Calculations on Cu2ZnGeTe4 (space group Aem2) with BLYP (remark: doubtful: it includes the strain energy of another functional's geometry) yield a formation energy per atom of -0.1 eV atom⁻¹.
Calculations on intermetallic ScNbMnFe (space group P42/mmc) with TM (remark: doubtful: it includes the strain energy of another functional's geometry) yield a total-energy difference E − E(ordered F-43m) of 9.516 meV per atom.
With SevenNet-l3i5 (machine-learned potential), we obtain for intermetallic AlTaNi2 (space group P4/mmm) a bulk modulus B of 180 GPa.
With MGGAC, we obtain for the sodium silver oxide NaAgO2 (space group Pmmm) an electron effective mass of 0.65 mₑ.
With r2SCAN+D4, we obtain for C20H14N2O8 (space group P-1) (pressure: 8 GPa) a cell volume per atom of 8 Å³/atom. In experiments on C20H14N2O8 (P-1) at ambient pressure, the volume is 9.84 Å³/atom (296 K, diffraction).
With GGA-PBEsol, we obtain for intermetallic In7Sn2 (space group P-31m) a formation energy per atom of 0.0 eV atom⁻¹.
With MACE-MPA-0 (machine-learned potential), we obtain for Cd5S4Se (space group I4/m) (+2% uniaxial strain along [001]) a cell volume per atom of 22 Å³/atom.
With HSE, we obtain for SnPtS2Te2 (space group Imm2) (remark: doubtful: it includes the strain energy of another functional's geometry) a formation energy per atom of -0.3 eV atom⁻¹.
With PBEsol+DMFT, we obtain for TiFe4Zn (space group F-43m) (+1.6% biaxial strain in the (110) plane) a largest lasting magnetic moment of any d shell in the paramagnetic regime of 0.993 μB, a largest instantaneous d-shell magnetic moment of 1.990 μB and a quasiparticle mass renormalization of 2.406.
With GGA-PBEsol, we obtain for intermetallic FeCo3Ni2 (space group Amm2) a cell volume per atom of 10 Å³/atom.
With GGA-PBEsol, we obtain for AgPtCu2 (space group P2/c) (+2% biaxial strain in the (001) plane) a density of electronic states g(E) within roughly 0.2 eV on either side of the Fermi level of 0.386 states/eV per atom, a strain energy of 9.135 meV per atom and a mean in-plane stress σ∥ (positive = tensile) of 5.220 GPa.
With r²SCAN, we obtain for the calcium hafnium titanium oxide Ca3HfTiO7 (space group I4mm) (pressure: 16 GPa) an a-axis length of 3.863 Å, a unit cell dimension c of 19.18 Å, a calculated density of 5.321 g/cm3, an avg. NN distance rNN of 2.021 Å, a shortest bond length from Ca to its first coordination sphere of 2.139 Å and a longest Ca bond length in the first coordination shell of 2.752 Å.
Calculations on intermetallic CoPd5 (space group Cmmm) (pressure: 5 GPa) with GGA-PBEsol yield a net magnetization of 0.6 μB per atom.
With r2SCAN+rVV10, we obtain for MoW2Se4Te2 (space group P3m1) a formation energy per atom of -0.5 eV atom⁻¹.
Calculations on PbSnSSe (space group Pmm2) with CAM-B3LYP yield a computed electronic band gap of 3.1 eV.
Calculations on Na2YAsO4 (space group P2/m) with DD-PBE0 yield a computed Eg^dir of 3.371 eV.